Calculated properties

r2SCAN gives ZnCdMg4O6 (P-3m1, No. 164) (remark: doubtful: the result may have an error that comes from the set-up or the analysis) a directionally averaged lattice thermal conductivity κL at 300 K of 9.646 W/m-K, a lattice thermal conductivity in the c direction at 300 K of 5.675 W/m-K and a Tr(κL)/3 at 300 K with zero isotopic mass variance of 9.977 W/m-K.
PBEsol gives CdTiMg2 (P4/mmm, No. 123) (remark: not the ground state) a formation energy of 0.04 eV/atom.
PBEsol predicts that Cs2I5Cl (R-3m, No. 166) has a static εr of 10.7.
PBEsol gives Cs3ReO4 (I-42m) a static εr of 10.1.
vdW-DF3-opt2 predicts that SnCaS2 (P4/mmm, No. 123) (remark: without LO-TO splitting) has a maximum zone-center phonon frequency (no LO-TO splitting) of 227 1/cm.
HISS+SOC gives Zn6AgBa (P4/mmm, No. 123) a mean atomic volume of 21.3 Å3/atom.
HSE06 gives SrNa2SbH (P4/mmm, No. 123) (on the lattice of Na2CaSbH) a theoretical bandgap of 0.73 eV.
r2SCAN+D3(BJ) gives Bi2SrO4 (C2/m, No. 12) (+1% uniaxial strain along [001]) a strain energy Es of 0.157 meV atom⁻¹ and a uniaxial stress (+ tensile, − compressive) of 0.263 GPa.
HSE06+D3 gives thiophosphoryl trifluoride (Pmn2_1, No. 31) (remark: doubtful: two programs disagree under rVV10) a mean atomic volume of 19.8 Å3/atom.
HSE06 gives AlInCu2Se3S (P1, No. 1) a theoretical minimum direct band gap of 1.635 eV.
HISS gives Au2InAsS4 (P1, No. 1) (at 4 GPa) a theoretical bandgap of 1.28 eV.
rVV10 gives Co3Cr (Pm-3m, No. 221) (remark: without LO-TO splitting) a maximum zone-center phonon frequency (no LO-TO splitting) of 261 1/cm.
WC gives MoTaN2 (P321, No. 150) (remark: doubtful: it includes the strain energy of another functional's geometry) a formation energy of -0.84 eV/atom.
PBEsol predicts that Cu5Os (Cmmm, No. 65) has a lowest zone-center optical phonon frequency (negative if imaginary) of 130.0 1/cm.
r2SCAN gives PtMo2Ti3 (P4/mmm, No. 123) a unit-cell parameter a of 3.176 angstrom, a unit-cell edge length c of 9.311 angstrom, a ρ_calc of 9.383 g cm⁻³, an average nearest-neighbor distance of 2.716 angstrom, a smallest first-neighbour distance of titanium of 2.702 angstrom and a maximum distance from Ti to its first-shell neighbors of 3.176 angstrom.
r2SCAN gives Ni3Fe (I4/mmm, No. 139) a DOS within ~0.2 eV of EF of 0.856 states/eV per atom, a mean magnitude of the group velocity on the Fermi surface of 2.802 10⁵ m/s, a near-EF spin polarization of -68.00 % and a maximum site-projected spin moment of 3.135 μ_B. In experiments on Ni3Fe (Pm-3m), the ordered moment is 3 μB (for Fe, ordered alloy, approximate value, neutron scattering).
r2SCAN gives CdCu2GeSSe3 (Cm, No. 8) (at 2 GPa) a unit-cell parameter a of 7.987 angstrom, a unit cell dimension b of 8.009 angstrom, a unit-cell edge length c of 6.691 angstrom, a ρ_calc of 5.584 g cm⁻³ and an average nearest-neighbor distance of 2.335 angstrom.
PBEsol predicts that NaCl-type tin monophosphide has a mean atomic volume of 21.0 Å3/atom.
r2SCAN predicts that tantalum phosphide (I4_1md, No. 109) (+0.8% biaxial strain in the (001) plane) has a lowest zone-center optical phonon frequency (negative if imaginary) of 140.5 1/cm.
PBEsol predicts that Al7Mo (P2/m, No. 10) has a lowest zone-center optical phonon frequency (negative if imaginary) of 99.91 1/cm and an electron mean free path at 300 K of 5.635 nm.
r2SCAN predicts that CuBC4N4 (P-43m) (+2.4% biaxial strain in the (111) plane) has a mean atomic volume of 15.8 Å3/atom.
RS-DDH gives TlMgSbCl6 (P312, No. 149) a theoretical minimum direct band gap of 5.040 eV.
r2SCAN predicts that Sr2Co3Ge (R-3m) (remark: doubtful: it relaxed to a cell whose proportions differ from the given one's by over 8%; without LO-TO splitting) has a maximum zone-center phonon frequency (no LO-TO splitting) of 189 1/cm.
BEEF-vdW predicts that GaCoLa2 (R3m, No. 160) (remark: doubtful: it relaxed to a cell whose proportions differ from the given one's by over 8%) has a mean atomic volume of 26.8 Å3/atom.
vdW-DF-cx gives AlMo2 (P6_3/mmc, No. 194) a mean atomic volume of 15.1 Å3/atom.
PBEsol+SOC gives Ga2YGe2 (P-3m1, No. 164) a theoretical bandgap of 0.00 eV.
r2SCAN gives Ga5As4Sb (I-4m2, No. 119) (on the lattice of Al5As4Sb) a theoretical minimum direct band gap of 0.503 eV.
rVV10 gives NbBrCl (P3m1, No. 156) an elastic stiffness constant C13 of 15.72 GPa, an elastic stiffness constant C33 of 45.97 GPa, an elastic stiffness constant C44 of 5.21 GPa and a ν (Hill average) of 0.340.
DD-r2SCANH predicts that zinc silicon nitride (R3m, No. 160) (+4.5% shear strain between [1-100] and [0001]) has a theoretical bandgap of 2.36 eV.
SG4 predicts that CuAu (P2_13, No. 198) has a mean atomic volume of 14.6 Å3/atom. When CuAu (P4/mmm) is measured, the volume is 14.39 Å³/atom (diffraction).
revTPSS predicts that SnSi3O8 (Immm, No. 71) (remark: doubtful: it includes the strain energy of another functional's geometry) has a formation energy of -2.35 eV/atom.
revTPSS predicts that HgMg7O8 (Pmmm, No. 47) (remark: doubtful) has a mh* (harmonic average over directions) of 0.896 m0.